First-principles data

ZnHg₂MgO₄ (Pmmm), under an applied pressure of 8 GPa by MACE-MPA-0 (machine-learned potential) → average volume per atom 12.3 Å3/atom
ordered Sn₀.₇₅Si₀.₂₅O₂ (R3̄) by vdW-DF-cx → average volume per atom 10.5 Å3/atom
ordered CdS₀.₈Se₀.₂ (Imm2), uniaxial [001] strain of +2.4% by Stillinger-Weber (force field) → average volume per atom 25.7 Å3/atom
zinc blende InAs, under biaxial strain of -2.4% in the (001) plane by GFN1-xTB (tight binding) → average volume per atom 27.7 Å3/atom; vs experiment: unstrained InAs (F-43m): volume = 27.79 Å³/atom (diffraction)
NbSiC2 (P3m1), -1.5% uniaxial strain along [1-100] by DFT (PBEsol) → average volume per atom 12.0 Å3/atom
cubic TiBaO₃ (Pm3̄m) by DFT (PBEsol) → average volume per atom 12.5 Å3/atom; vs experiment: volume = 13.14 Å³/atom (298 K, diffraction)
GaB₃As₄ (R3m) by GFN1-xTB (tight binding) → average volume per atom 15.5 Å3/atom
Ti₂SrBaO₆ (Fm3̄m), under biaxial strain of +2% in the (111) plane by DFT (PBE) → average volume per atom 13.1 Å3/atom
HfRhGe (P-62m), +1.5% biaxial strain in the (10-10) plane by PET-OMat-S (machine-learned potential) → average volume per atom 16.9 Å3/atom
NiFe₅ (Cmmm) by PET-OMat-S (machine-learned potential) → average volume per atom 11.6 Å3/atom
ordered Hf₀.₇₅Zr₀.₂₅N (Pm3̄m) by r2SCAN meta-GGA → average volume per atom 11.6 Å3/atom
ordered Sn₀.₂₅Ge₀.₇₅ (P3m1) by GFN1-xTB (tight binding) → average volume per atom 26.1 Å3/atom
Hf₂AlRbS₅O (Amm2) by DFT (PBE) → average volume per atom 23.2 Å3/atom
Hf₃Si₃N₈ (P6̄) by PET-OMat-S (machine-learned potential) → average volume per atom 13.7 Å3/atom
TiHfPb₂O₆ (I4mm), under biaxial strain of -2% in the (100) plane by r2SCAN meta-GGA → average volume per atom 12.9 Å3/atom
TaBiMg₂N₄ (I4̄m2) by DFT (PBE) → average volume per atom 12.6 Å3/atom